First-principles data

cubic Co<sub>4</sub>Ti<sub>3</sub>Mn [Im-3m] was studied in optB88-vdW, where its net spin moment equals 0.76 μ_B/atom.
In3AlN4 [R3m] was studied in r²SCAN, where its lowest ω<sub>opt</sub>(Γ) (< 0 if imaginary) equals 64.73 cm-1.
Within GGA-PBEsol, orthorhombic Au<sub>2</sub>SiS<sub>3</sub> [Cmc2<sub>1</sub>] (cell parameters taken from Ag<sub>2</sub>SiS<sub>3</sub>) is found to have an avg. NN distance r<sub>NN</sub> of 2.183 angstrom and a mean Au-site bond distance (CN = 4) of 2.716 angstrom.
Within SevenNet-0 (machine-learned potential), chalcopyrite CdGeAs2 [I-42d] is found to have a lowest ω<sub>opt</sub>(Γ) (< 0 if imaginary) of 35.98 cm-1.
Within r²SCAN, MgCd3ZnTe5 [R3m] is found to have a lattice parameter a of 4.558 angstrom, a unit-cell edge length c of 56.01 angstrom, a ρ of 5.264 g/cc and an avg. NN distance r<sub>NN</sub> of 2.770 angstrom.
Ta5Nb3Se4 [I4mm] was studied in PET-OMAD-S (machine-learned potential) (remark: doubtful: it includes the strain energy of another functional's geometry), where its mixing enthalpy with respect to P4/nmm Ta<sub>2</sub>Se and P4/nmm Nb<sub>2</sub>Se equals -19.28 meV/atom.
Within MN15-L, In2GaAlAs3P [Cm] (+1% biaxial strain in the (001) plane) is found to have a calculated direct band gap of 1.276 eV.
monoclinic Cu<sub>5</sub>Au [P2/m] was studied in N12, where its density of states N(E) averaged over approximately E<sub>F</sub> ± 0.4 eV equals 0.285 states/eV per atom.
Be3Zn2Te5 [R3m] was studied in GGA-PBEsol (remark: without LO-TO splitting), where its highest phonon wavenumber at q = 0 (without LO–TO splitting) equals 494 cm-1.
Mg2BeO3 [Cc] was studied in HSE, where its lowest ω<sub>opt</sub>(Γ) (< 0 if imaginary) equals 159.7 cm-1.
Within HISS, D03 Fe<sub>3</sub>Ga [Fm-3m] (under an applied pressure of 2 GPa) (remark: doubtful: the result may have an error that comes from the set-up or the analysis; without LO-TO splitting) is found to have a highest phonon wavenumber at q = 0 (without LO–TO splitting) of 213 cm-1.
trigonal Zr<sub>3</sub>VP<sub>4</sub> [P3m1] was studied in r²SCAN, where its E<sub>form</sub> equals -1.33 eV atom⁻¹.
Pd3AuZn4 [P4/mmm] was studied in HSE (remark: doubtful: it includes the strain energy of another functional's geometry), where its E<sub>form</sub> equals -0.60 eV atom⁻¹.
Ag2Al2STeSe2 [C2] was studied in GGA-PBEsol, where its m<sub>h</sub>* (harmonic average over directions) equals 0.315 m_e, its Voigt–Reuss–Hill shear modulus equals 18.71 GPa, its Hill-averaged Young's modulus equals 50.81 GPa, its largest normal-mode wavenumber at the simulation cell's Brillouin-zone center equals 404.9 cm-1, its mixing enthalpy with respect to C2 Ag<sub>2</sub>Al<sub>2</sub>STe<sub>3</sub> and C2 Ag<sub>2</sub>Al<sub>2</sub>SSe<sub>3</sub> equals 5.314 meV/atom and its Poisson's ratio (Hill) equals 0.358.
Within MS-B86bl, monoclinic Ge<sub>2</sub>Si<sub>3</sub>C<sub>3</sub> [Pm] is found to have an E<sub>form</sub> of 0.26 eV atom⁻¹.
Within r2SCAN-L, orthorhombic MoRh<sub>2</sub> [Immm] is found to have a cell volume per atom of 14.5 A^3/atom.
Within r²SCAN, monoclinic Ba<sub>2</sub>Au<sub>2</sub>Ag<sub>2</sub>Sn<sub>3</sub>Ge [C2] is found to have a density of states N(E) averaged over approximately E<sub>F</sub> ± 0.4 eV of 0.355 states/eV per atom, a Voigt–Reuss–Hill shear modulus of 28.28 GPa, a Hill-averaged Young's modulus of 73.41 GPa, a largest normal-mode wavenumber at the simulation cell's Brillouin-zone center of 189.0 cm-1, a Poisson's ratio (Hill) of 0.298 and an aggregate compressional wave velocity V<sub>P</sub> of 3.408 km s⁻¹.
orthorhombic Ca<sub>3</sub>PI<sub>3</sub> [Pmm2] was studied in B1WC, where its calculated E<sub>g</sub> equals 2.99 eV.
GaGe2Sb [I-42d] (at 1.5 GPa) was studied in r²SCAN, where its lowest ω<sub>opt</sub>(Γ) (< 0 if imaginary) equals 62.11 cm-1.
Within N12, cubic IrGa<sub>2</sub> [Fm-3m] is found to have a cell volume per atom of 16.8 A^3/atom. Experiment gives IrGa2 (Cmcm) a volume of 15.32 Å³/atom (diffraction).
Within r²SCAN, orthorhombic Ba<sub>3</sub>SiO [Imma] (under an applied pressure of 3 GPa) is found to have a longest center-to-vertex distance in the O coordination polyhedron of 2.692 angstrom and a volumetric change of -6.179 %.
Within DFT-LDA, SrRuFeGe2 [F222] is found to have a net spin moment of 0.37 μ_B/atom.
Within GGA-PBEsol, rhombohedral AgAl<sub>4</sub>Si [R-3m] is found to have a ρλ figure of merit for basal-plane transport of 11.05 10⁻¹⁶ Ω m², a bulk resistivity × MFP, c direction of 31.09 10⁻¹⁶ Ω m², a Poisson's ratio (Hill) of 0.323, an aggregate compressional wave velocity V<sub>P</sub> of 5.913 km s⁻¹, an aggregate shear-wave velocity V<sub>S</sub> of 3.022 km s⁻¹ and an elastic-constant Debye temperature T<sub>D</sub> of 383.9 K.
Within PET-OMat-S (machine-learned potential), Ca2PdIn [Cmmm] (remark: doubtful: it relaxed to a cell whose proportions differ from the given one's by over 8%) is found to have a cell volume per atom of 25.3 A^3/atom.
Within HSE06+D3, Cd2Al2S2Se3 [P-3m1] (on the lattice of Mg2Al2S2Se3) is found to have a calculated direct band gap of 1.828 eV.
orthorhombic Co<sub>4</sub>AlInGaGe [Pmm2] was studied in HSE, where its net spin moment equals 0.47 μ_B/atom.
Within GGA-PBEsol, tetragonal Ba<sub>2</sub>PtSe [P4/mmm] is found to have an E<sub>form</sub> of -1.28 eV atom⁻¹.
Within HSE, MgRhPtAu [Pmmm] is found to have an E<sub>form</sub> of -0.41 eV atom⁻¹.
Within r²SCAN, tetragonal GeSi<sub>2</sub> [I4<sub>1</sub>/amd] (under an applied pressure of 1.5 GPa) is found to have a calculated E<sub>g</sub> of 0.63 eV.
Within GFN1-xTB (tight binding), monoclinic Al<sub>2</sub>In<sub>2</sub>NP<sub>2</sub>As [Pm] is found to have a cell volume per atom of 21.2 A^3/atom.
HfZrPtS6 [P3m1] (+1.5% biaxial strain in the (0001) plane) was studied in GLLB-SC, where its calculated E<sub>g</sub> equals 1.49 eV.
monoclinic CsLaTi<sub>2</sub>O<sub>6</sub> [C2/m] was studied in HSE06+BSE (remark: doubtful), where its ground-state direct-exciton binding energy equals 1.191 eV, its energy of the lowest optically active exciton equals 4.016 eV and its n<sub>BSE</sub>(589 nm) equals 2.026.